DFT results

crystal & space group & system & theory & result & experimental value \\
\hline
PbHfO3 & P4mm & - & GLLB-SC & calculated smallest direct gap 4.708 eV & PbHfO3 (perovskite, Pbam): band gap 3.4 eV (optical measurement) \\
lead mercury selenide PbHgSe2 & R-3m & at 1.5 gigapascals & GGA-PBE & change in volume -2.732 % & - \\
TiNi intermetallic & R-3m & at 9 gigapascals & PET-OMAD-S (machine-learned potential) & volume 12.4 Å³/atom & TiNi (P21/m) at ambient pressure: volume 13.68 Å³/atom (diffraction) \\
zinc-blende InP & - & - & GW (G₀W₀@PBE) & calculated smallest direct gap 1.300 eV & band gap 1.29 eV (zincblende, 300 K) \\
SbIn2P3 & P-6m2 & - & PET-OMAD-S (machine-learned potential) & elastic constant C44 27.60 GPa; Poisson's ratio (Hill average) 0.346; longitudinal speed of sound in a polycrystal 4.315 km/s; transverse speed of sound in a polycrystal 2.092 km/s; elastic Debye temperature 253.2 K & - \\
iron copper silicide FeCuSi4 & R-3m & - & GGA-PBEsol & density of states within about 0.2 eV of the Fermi level 0.345 states/eV per atom & - \\
HfSe2 & P21/c & -2% biaxial strain in the (100) plane & HSE06@PBE & calculated smallest direct gap 1.696 eV & unstrained HfSe2 (1T, P-3m1): smallest direct gap 2.02 eV (reflectivity) \\
indium gallium aluminum phosphide InGaAl3P5 & Imm2 & +2.4% (010) biaxial strain & GGA-PBEsol & longest distance from In to its first shell of neighbours 2.549 Å; strain normal to the (010) plane -1.405 % & - \\